Computed values

LaCo₂Ga [P6₃/mmc, hexagonal] by PBEsol (remark: doubtful) -> near-Fermi-level density of states (DOS, window half-width ≈ 0.2 eV) 1.062 states/eV per atom
Y₃Zn₂Ga [P3̄m1, trigonal], +2.4% biaxial strain in the (0001) plane, other dimensions held by LDA -> near-Fermi-level density of states (DOS, window half-width ≈ 0.2 eV) 0.938 states/eV per atom
Sr₅Ag [P4/mmm, tetragonal] by r2SCAN+D3(BJ)-ATM -> near-Fermi-level density of states (DOS, window half-width ≈ 0.2 eV) 1.047 states/eV per atom
NbO [P-6m2] by LDA (VWN) -> near-Fermi-level density of states (DOS, window half-width ≈ 0.2 eV) 0.536 states/eV per atom, average v_F 6.081 10⁵ m/s
Sr₃Mg₃In₂Ga [P6̄2m, hexagonal] by r²SCAN (remark: doubtful) -> near-Fermi-level density of states (DOS, window half-width ≈ 0.2 eV) 0.586 states/eV per atom
W₂NiAg [Pmm2, orthorhombic], at 4 GPa by PBEsol -> near-Fermi-level density of states (DOS, window half-width ≈ 0.2 eV) 0.708 states/eV per atom, average v_F 3.591 10⁵ m/s
EuC2 [C2/c] by r2SCAN+SOC -> near-Fermi-level density of states (DOS, window half-width ≈ 0.2 eV) 1.664 states/eV per atom, maximum site-projected spin moment 6.333 μ_B, maximum absolute local orbital moment 0.468 μ_B
Pd₅ZnBi [P4/mmm, tetragonal] by PBEsol -> near-Fermi-level density of states (DOS, window half-width ≈ 0.2 eV) 0.522 states/eV per atom, G_Hill 49.16 GPa, VRH-averaged elastic modulus E 132.9 GPa, elastic stiffness constant C11 187.2 GPa, elastic stiffness constant C12 121.3 GPa, elastic stiffness constant C13 135.2 GPa
TiNbRu₂Co₂ [Imm2, orthorhombic], +1.5% biaxial strain in the (010) plane by r2SCAN+rVV10 -> near-Fermi-level density of states (DOS, window half-width ≈ 0.2 eV) 1.192 states/eV per atom
EuCuAs [P4/nmm] by HSE06 -> near-Fermi-level density of states (DOS, window half-width ≈ 0.2 eV) 0.093 states/eV per atom, DOS spin polarization near E_F 81.70 %, maximum site-projected spin moment 6.700 μ_B [experiment: EuCuAs (hexagonal BeZrSi-type, P63/mmc): ordered moment = 6.95 μB (for Eu, 1.5 K, powder neutron diffraction)]
Nb₃Ga₂ [P4/mbm, tetragonal] by r²SCAN -> near-Fermi-level density of states (DOS, window half-width ≈ 0.2 eV) 0.378 states/eV per atom
Cr₃Al₄ [I4/mmm, tetragonal], -0.8% biaxial strain in the (001) plane by PBEsol -> near-Fermi-level density of states (DOS, window half-width ≈ 0.2 eV) 0.485 states/eV per atom, DOS spin polarization near E_F -12.77 %, maximum site-projected spin moment 1.842 μ_B, E_MCA (positive: easy axis, negative: easy plane) 0.023 meV per atom, uniaxial magnetocrystalline anisotropy constant K_u (positive for easy axis) 0.278 MJ/m³, orbital moment of the most magnetic element 0.001 μ_B
LaIr₂Zn₂ [I4/mmm, tetragonal], +1.8% shear strain between [100] and [001] by PBEsol -> near-Fermi-level density of states (DOS, window half-width ≈ 0.2 eV) 0.448 states/eV per atom, total energy per atom referenced to zero strain 0.190 meV per atom, shear component of the stress tensor 0.253 GPa
orthorhombic Ti₃Sn, +1.12% shear strain between [100] and [010] by BEEF-vdW -> near-Fermi-level density of states (DOS, window half-width ≈ 0.2 eV) 0.990 states/eV per atom
La₂NiVO₆ [R3̄, rhombohedral] by PBEsol -> near-Fermi-level density of states (DOS, window half-width ≈ 0.2 eV) 0.489 states/eV per atom, DOS spin polarization near E_F -99.92 %, maximum site-projected spin moment 1.390 μ_B
ZrGe [Pnma], -1.5% biaxial strain in the (001) plane by rMS-RPBEl -> near-Fermi-level density of states (DOS, window half-width ≈ 0.2 eV) 0.222 states/eV per atom
Co₃NiGa₂ [P3̄m1, trigonal], on the lattice of Rh3NiGa2 by r²SCAN -> near-Fermi-level density of states (DOS, window half-width ≈ 0.2 eV) 1.066 states/eV per atom, DOS spin polarization near E_F -63.20 %, maximum site-projected spin moment 1.479 μ_B
L10 VRh by PBEsol -> near-Fermi-level density of states (DOS, window half-width ≈ 0.2 eV) 1.079 states/eV per atom, average v_F 4.435 10⁵ m/s, G_Hill 108.4 GPa, VRH-averaged elastic modulus E 285.4 GPa, elastic stiffness constant C11 458.0 GPa, elastic stiffness constant C12 118.6 GPa
MgIrRhAl [F-43m], +3% biaxial strain in the (001) plane by HSE06 -> near-Fermi-level density of states (DOS, window half-width ≈ 0.2 eV) 0.215 states/eV per atom, average v_F 11.20 10⁵ m/s
BiMoN₂ [R3̄m, rhombohedral] by mBEEF -> near-Fermi-level density of states (DOS, window half-width ≈ 0.2 eV) 0.742 states/eV per atom, average v_F 4.076 10⁵ m/s
TiAl₂ [Cmcm, orthorhombic], on the lattice of TiSi2 by PBEsol -> near-Fermi-level density of states (DOS, window half-width ≈ 0.2 eV) 0.533 states/eV per atom
AuF2 [Cmce] by r²SCAN (remark: doubtful: a missing or small moment may come from starting with too little spin, or none) -> near-Fermi-level density of states (DOS, window half-width ≈ 0.2 eV) 0.446 states/eV per atom
Be₂SnPbAs₄ [I4̄, tetragonal] by optPBE-vdW -> near-Fermi-level density of states (DOS, window half-width ≈ 0.2 eV) 0.032 states/eV per atom
BaSrMg₂Zn₂N₄ [Amm2, orthorhombic] by TM -> near-Fermi-level density of states (DOS, window half-width ≈ 0.2 eV) 0.127 states/eV per atom